Calculated properties

Q: What does GGA-PBE give for TaNbN2 in Imm2 (uniaxial strain ε = +2% along [001])?
A: The volume is 11 Å³/atom.

Task: estimate the SevenNet-l3i5 (machine-learned potential) result for RuCo5 in Amm2 (-1.5% (100) biaxial strain).
Answer: volume 11 Å³/atom

Q: What does GGA-PBEsol give for Na6Te2O8FCl in Fm-3m?
A: The volume is 17 Å³/atom.

Task: estimate the SevenNet-l3i5 (machine-learned potential) result for Cd2GaNbO6 in P4/mmm.
Answer: volume 13 Å³/atom

Task: estimate the GGA-PBEsol result for cubic potassium bismuthide (uniaxial strain ε = +1% along [110]).
Answer: volume 39 Å³/atom
Experimentally, unstrained K3Bi (P63/mmc) has a volume of 45.17 Å³/atom (diffraction).

Task: estimate the PET-OMat-S (machine-learned potential) result for K2IrMoO6 in P4/mmm.
Answer: volume 12 Å³/atom

Q: What does MACE-MPA-0+D3(BJ) (machine-learned potential) give for tantalum pentoxide in C2/m (initialized in the C2 phase)?
A: The volume is 14 Å³/atom.
Experimentally, Ta2O5 (Pmmm) has a volume of 12.73 Å³/atom (diffraction).

Task: estimate the MACE-MPA-0+D3(BJ) (machine-learned potential) result for K2HgTiTe4 in I-42m (-4.5% biaxial strain in the (001) plane).
Answer: volume 31 Å³/atom

Q: What does MACE-MPA-0 (machine-learned potential) give for CdO in P42/mnm?
A: The volume is 18 Å³/atom.
Experiment gives CdO (Fm-3m) a volume of 12.94 Å³/atom (diffraction).

Q: What does r²SCAN give for Cr2FeRuN in P4/mmm?
A: The volume is 11 Å³/atom.

Task: estimate the EAM (force field) result for Fe2CoCu in P4/mmm.
Answer: volume 12 Å³/atom

Task: estimate the r²SCAN result for CoCuAl5 in Cm (uniaxial strain ε = -1.2% along [010]).
Answer: volume 14 Å³/atom

Task: estimate the PET-OMAD-S (machine-learned potential) result for La3Sn in Pm-3m.
Answer: volume 30 Å³/atom
Experiment gives it a volume of 33.65 Å³/atom (diffraction).

Task: estimate the RPBE+U result for LiScCo4Se8 in F-43m.
Answer: volume 21 Å³/atom

Task: estimate the GGA-PBEsol result for TeMoO6 in I4/m.
Answer: volume 13 Å³/atom

Task: estimate the MACE-MPA-0 (machine-learned potential) result for Y2InGaO6 in P-6m2 (+1% biaxial strain in the (0001) plane).
Answer: volume 14 Å³/atom

Q: What does MACE-MPA-0 (machine-learned potential) give for cesium dichloroiodide in R-3m?
A: The volume is 39 Å³/atom.
Measurements on it find a volume of 35.27 Å³/atom (diffraction).

Task: estimate the vdW-DF result for TiO2-II in Pbcn.
Answer: volume 11 Å³/atom
Experiment gives TiO2 (P42/mnm) a volume of 10.41 Å³/atom (diffraction).

Q: What does SevenNet-0 (machine-learned potential) give for Pb2NbSnO6 in P4/mmm?
A: The volume is 14 Å³/atom.

Q: What does GGA-PBEsol give for RhPtCo3Al10 in Pm (+1.5% biaxial strain in the (001) plane)?
A: The volume is 16 Å³/atom.

Task: estimate the GGA-PBE result for La5Co4HgGa15 in I4mm.
Answer: volume 20 Å³/atom

Q: What does GGA-PBE give for MgCaO2 in R-3m (+1% biaxial strain in the (11-20) plane)?
A: The volume is 12 Å³/atom.

Q: What does MACE-MPA-0 (machine-learned potential) give for Cu2AlBC2 in P-6m2?
A: The volume is 10 Å³/atom.

Task: estimate the DFT-LDA result for NaNCO in R3m.
Answer: volume 13 Å³/atom
When it is measured, the volume is 13.93 Å³/atom (diffraction).

Q: What does r²SCAN+D4 give for Al4Se3S in P3m1?
A: The volume is 24 Å³/atom.

Q: What does PET-OMat-S+D3(BJ) (machine-learned potential) give for MgMnSe2 in Cm?
A: The volume is 25 Å³/atom.

Task: estimate the GGA-PBE result for Mg3Zn3SSe5 in Cm (+0.75% biaxial strain in the (001) plane).
Answer: volume 25 Å³/atom

Task: estimate the PBE+D3(BJ) result for AuCuSn2 in P-31m.
Answer: volume 21 Å³/atom

Task: estimate the MACE-MPA-0 (machine-learned potential) result for FeCdIn8 in C222.
Answer: volume 26 Å³/atom

Q: What does GGA-PBEsol give for Fe3Co7 in Amm2 (+1% (001) biaxial strain)?
A: The volume is 11 Å³/atom.

Task: estimate the PET-OMAD-S (machine-learned potential) result for Cu5AuSn2 in Amm2 (-0.5% (010) biaxial strain).
Answer: volume 15 Å³/atom

Task: estimate the SevenNet-0 (machine-learned potential) result for Ni3AgCu2Bi2 in Pmm2.
Answer: volume 17 Å³/atom